1. perovskite-structured GdScO₃, pseudomorphic (001) layer, equibiaxial strain -2%, crystal symmetry P21/m, pseudocubic axis convention a ≤ b: PBEsol (remark: not checked against measurements) lattice constant a 3.860 Å, lattice constant b 3.860 Å, lattice constant c 4.014 Å, volume per formula unit 59.74 Å³, mean bond angle at the anions that join octahedra 141.0 degrees, largest deviation of a cell angle from 90° 2.9 degrees
2. polar orthorhombic (Pca21) HfO2 with Ba on 9.38% of the cation sites and compensating vacancies on 4.69% of the O sites, stress-free, one quasi-random Hf29Ba3O61 cell: PBEsol (remark: not checked against measurements; a more distorted form of the stress-free polar phase is lower) lattice constant a 5.275 Å, lattice constant b 5.053 Å, lattice constant c 5.133 Å
3. wurtzite Al0.67Sc0.33N with Ga on 16.7% of the cation sites, (0001) film at -3% biaxial strain, one quasi-random Al24Sc16Ga8N48 cell: PBEsol (remark: not checked against measurements) lattice constant a 3.175 Å, lattice constant c 5.215 Å
4. layered hexagonal AlN alloyed with Sc (37.5% of the cation sublattice), flat layers imposed, fully relaxed Al₃₀Sc₁₈N₄₈ supercell, one special quasi-random structure: r²SCAN+rVV10 lattice constant a 3.448 Å, lattice constant c 4.292 Å
5. CrB-type tantalum monoboride, unit cell chosen so that c < a < b: r2SCAN lattice constant a 3.277 Å, lattice constant b 8.683 Å, lattice constant c 3.155 Å; vs measured: a = 3.275, b = 8.66, c = 3.153 Å (on the paper's own axes)
6. rutile TiO₂ codoped with 1 Al_Ti and 1 F_O per 8 f.u., (101) film strained to lattice-match IrO₂, minimum-energy configuration among those sampled, P1 space group, ideal rutile coordinate system: LDA (remark: not checked against measurements; for one orientation of the dopants) lattice constant a 4.591 Å, lattice constant b 4.440 Å, lattice constant c 2.921 Å, volume per formula unit 29.77 Å³, largest deviation of a cell angle from 90° 0.7 degrees
7. rutile TiO2 with 1 Ge for Ti in 8 formula units, (110) film at +2% biaxial strain, space group C2/m, the ideal rutile cell's axes a ≤ b: r²SCAN+rVV10 (remark: not checked against measurements; for one orientation of the dopants) lattice constant a 4.584 Å, lattice constant b 4.584 Å, lattice constant c 3.004 Å, volume per formula unit 31.55 Å³, largest deviation of a cell angle from 90° 1.6 degrees
8. polar orthorhombic (Pca21) HfO2 with Gd on 6.25% of the cation sites and Nb on 6.25% of the cation sites, stress-free, one quasi-random Hf28Gd2Nb2O64 cell: LDA (remark: not checked against measurements) lattice constant a 5.193 Å, lattice constant b 4.996 Å, lattice constant c 5.014 Å